Calculated properties

GaAl(BO₃)₂ in R3̄, #148 by DFT-r2SCAN → volume 8.2 Å³/atom
cubic perovskite KMnF₃ in Pm3̄m, #221 by r²SCAN+U → volume 14.8 Å³/atom [measured: volume 14.68 Å³/atom (240 K, diffraction)]
Sr3SnTe4 in P4/mmm by r²SCAN+rVV10 → volume 35.9 Å³/atom
SrZn₃(CO₃)₄ in R32, #155 by DFT-r2SCAN → volume 10.6 Å³/atom
Ba2Nb6O15(TeO3)2 in C2/m by DFT-r2SCAN → volume 14.8 Å³/atom [measured: volume 14.57 Å³/atom (diffraction)]
TlPbPSe₄ in Pna2₁, #33 by r²SCAN+rVV10 → volume 28.1 Å³/atom
PdRuF₆ in R3̄, #148 by DFT-r2SCAN → volume 13.1 Å³/atom
Ag3TaSe2S2 in Cmm2 by r²SCAN+rVV10 → volume 28.0 Å³/atom